DFT results

MgCdSe2 [P63mc], on the lattice of MgZnSe2 by HSE06@PBE → calculated smallest direct gap 2.443 eV
Zr2TiSe6 [P-3m1] by rev-vdW-DF2 → energy of formation -1.3 eV per atom
In2Ga3AlSb6 [P3m1], under +3% shear between [1-100] and [11-20] by DFT (PBE) → energy relative to the unstrained cell 2.105 meV/atom, shear stress 0.748 GPa
ordered FeS0.5Se0.5 [C222] by PET-OMat-S (machine-learned potential) → highest zone-centre vibration of the computed cell 408.6 cm⁻¹
InAl2 [I4/mmm] by PET-OMAD-S (machine-learned potential) → volume 19 Å³ per atom
Ga3P2As [P3m1], [0001] axis strained uniaxially by +0.75% by DFT (PBEsol) → volume 21 Å³ per atom
GeSc2Te4 [I-4m2], +2.4% biaxial strain in the (001) plane by DFT (PBEsol) → volume 29 Å³ per atom
rhombohedral Sb [R-3m] by DFT (PBE) (remark: doubtful) → density of states within about 0.4 eV of the Fermi level 0.136 states/eV per atom
tetragonal silicon(IV) sulfide [I-42d], +1.5% biaxial strain parallel to (001) by DFT (r2SCAN) → volume 23 Å³ per atom [experimental value: unstrained SiS2 (I-42d): volume 21.34 Å³/atom (diffraction)]
InGa3Al3Sb7 [Cm] by PET-OMAD-S (machine-learned potential) → lowest optical phonon at the zone centre (negative if imaginary) 37.93 cm⁻¹
ZrSnS2Se2 [P3m1], [1-100] axis strained uniaxially by -1% by DFT (LDA) → energy relative to the unstrained cell 0.881 meV/atom, uniaxial stress, positive in tension -1.245 GPa
rock-salt SrTe [Fm-3m] by DFT (PBEsol) → calculated band gap 1.5 eV [experimental value: smallest direct gap 3.6 eV (optical spectroscopy)]